First-principles data

## BaVAsO6 (space group P312), neutral Li interstitial, 27-atom cell
DFT-LDA results
remark: doubtful: the moment doesn't fit the electron count, so bands are partly filled on this k-mesh
net spin magnetic moment per cell: 0.778 Bohr magnetons
largest local magnetic moment (spin contribution): 0.234 Bohr magnetons

## AgCuCs4As2 (space group C2/m, monoclinic)
optB88-vdW results
conduction-band effective mass: 0.32 m_e

## SrPdZn (space group Pnma)
DFT (PBEsol) results
average volume per atom: 21.5 A^3/atom

## Sr2MgGa3Sn4 (space group P-4m2), neutral Sr-on-Sn antisite (site 2 of 3), 30-atom cell
r2SCAN meta-GGA results
average outward displacement of the defect's nearest neighbors: 0.249 angstrom
displacement d<sub>max</sub> of the most displaced host atom: 0.292 angstrom

## MoFePtNi (space group I-4m2)
DFT (PBEsol) results
calculated electronic band gap: 0.00 eV

## Rh-Ni-Al compound Rh<sub>2</sub>NiAl (space group P4/mmm, No. 123)
AM05 results
DOS within ~0.4 eV of E<sub>F</sub>: 1.078 states/eV per atom

## MgZn2HgSeTe3 (space group Pm)
r2SCAN meta-GGA results
polycrystalline longitudinal sound velocity: 3.548 km s⁻¹
transverse acoustic velocity v<sub>T</sub> in polycrystalline form: 1.836 km s⁻¹
θ<sub>D</sub> from the mean sound velocity: 197.8 K

## ordered SnGe<sub>0.5</sub>Si<sub>1.5</sub>N<sub>4</sub> (space group Cm, No. 8), N-site S (site 1 of 6), 1 in 16
WC results
remark: doubtful: it includes the strain energy of another functional's geometry
energy of substitution: 2.13 eV

## Fe-Au compound FeAu<sub>4</sub> (space group I4/mmm, No. 139)
EAM (force field) results
bulk elastic modulus: 165 GPa

## Mg<sub>2</sub>Sn<sub>2</sub>GeO<sub>8</sub> (space group C2/m, No. 12), (100) face, 15.0 Å film
rev-vdW-DF2 results
IP: 6.35 eV

## Fe3Al2Si3 (space group P-1)
HSE06 hybrid DFT results
calculated largest gap near E<sub>F</sub>: 0.995 eV
calculated energy gap between occupied and unoccupied states: 0.995 eV
observed: band gap 0.18 eV (polycrystal, Arrhenius plot of resistivity)

## Cd-Ir-Al-Sn compound CdIrAlSn (space group Cmc2<sub>1</sub>, No. 36)
PET-MAD-S 1.6 (machine-learned potential) results
E<sub>f</sub>: -0.30 eV per atom